WMo3Te8 (Imm2), +2.4% uniaxial strain along [010]
functional: rev-vdW-DF2
volume per atom: 26 A^3/atom

LiBiHf2O6 (I-42m), at 4 GPa
functional: PBEsol
volume per atom: 12 A^3/atom

ordered GaSb₀.₈As₀.₂ (R3m, rhombohedral)
functional: PBE+D3(BJ)
volume per atom: 28 A^3/atom

alpha-GeTe (R3m)
functional: optB88-vdW
volume per atom: 30 A^3/atom
measured: GeTe (Fm-3m): volume = 27.16 Å³/atom (diffraction)

YScMn₂O₆ (P-3m1, trigonal)
functional: PBE
remark: not the ground state
volume per atom: 12 A^3/atom

FeSi-type RuSi (P2₁3, cubic)
functional: MACE-MPA-0 (machine-learned potential)
volume per atom: 13 A^3/atom

HfO2 (Pca21)
functional: PBEsol
volume per atom: 11 A^3/atom
measured: HfO2 (P21/c): volume = 11.53 Å³/atom (diffraction)

BaTiO₂S (P4/mmm, tetragonal), at 5 GPa
functional: PBEsol+U
volume per atom: 16 A^3/atom